DFT results

formula; space group; case; functional; remark; result; lab value
LiIrAu; Imma; -; DFT-PBEsol; doubtful; lattice constant b 5.435 Å; -
ZrSi2; Cmcm; -; DFT-PBE; doubtful; lattice constant b 14.79 Å; a = 3.706, b = 14.735, c = 3.672 Å (diffraction, on the paper's own axes)
α-caustic soda; Cmcm; -; DFT-PBE; doubtful; "lattice constant b 11.47 Å; average nearest-neighbor distance 1.426 Å; shortest H nearest-neighbour distance 0.973 Å; longest H–neighbour distance in the first coordination sphere 0.973 Å"; b = 11.378 Å (294 K, X-ray diffraction, on the paper's own axes)
Mg4HgTe5; Imm2; -; DFT-PBE; doubtful; lattice constant b 23.10 Å; -
FeNiO2; C2/m; +2% biaxial strain in the (100) plane; DFT-PBE; doubtful; "lattice constant b 2.963 Å; c 5.259 Å; average nearest-neighbor distance 2.104 Å; shortest O nearest-neighbour distance 2.098 Å"; -
NaLiO8Cl2; Amm2; +2.4% biaxial strain in the (100) plane; DFT-PBE; -; "lattice constant b 6.973 Å; density 2.227 g/cm3; average nearest-neighbor distance 1.594 Å; shortest Li nearest-neighbour distance 2.225 Å; strain perpendicular to the (100) plane -1.127 %"; -
InAgO; Cmme; -; DFT-PBEsol; doubtful; "lattice constant b 8.680 Å; c 3.578 Å"; -
Cr2VAs2I2; C2/m; -2% biaxial strain in the (001) plane; DFT-PBEsol; -; lattice constant b 3.725 Å; -
CdB4Ge; Pmmm; -; DFT-PBE; doubtful; lattice constant b 3.910 Å; -
BVO4; Cmmm; -; DFT-PBEsol; doubtful; lattice constant b 6.519 Å; -
Ge2OF2; C2/m; -0.5% biaxial strain in the (001) plane; r2SCAN+rVV10; doubtful: two programs disagree under rev-vdW-DF2; "lattice constant b 7.632 Å; average nearest-neighbor distance 1.913 Å; longest Ge–neighbour distance in the first coordination sphere 1.927 Å"; -
scandium sesquitelluride; C2/c; +1% biaxial strain in the (001) plane; DFT-PBEsol; -; "lattice constant b 7.356 Å; c 7.423 Å; density 6.194 g/cm3; average nearest-neighbor distance 2.901 Å; shortest Sc nearest-neighbour distance 2.894 Å; longest Sc–neighbour distance in the first coordination sphere 3.029 Å"; unstrained Sc2Te3 (phase not stated): density 5.29 g/cm³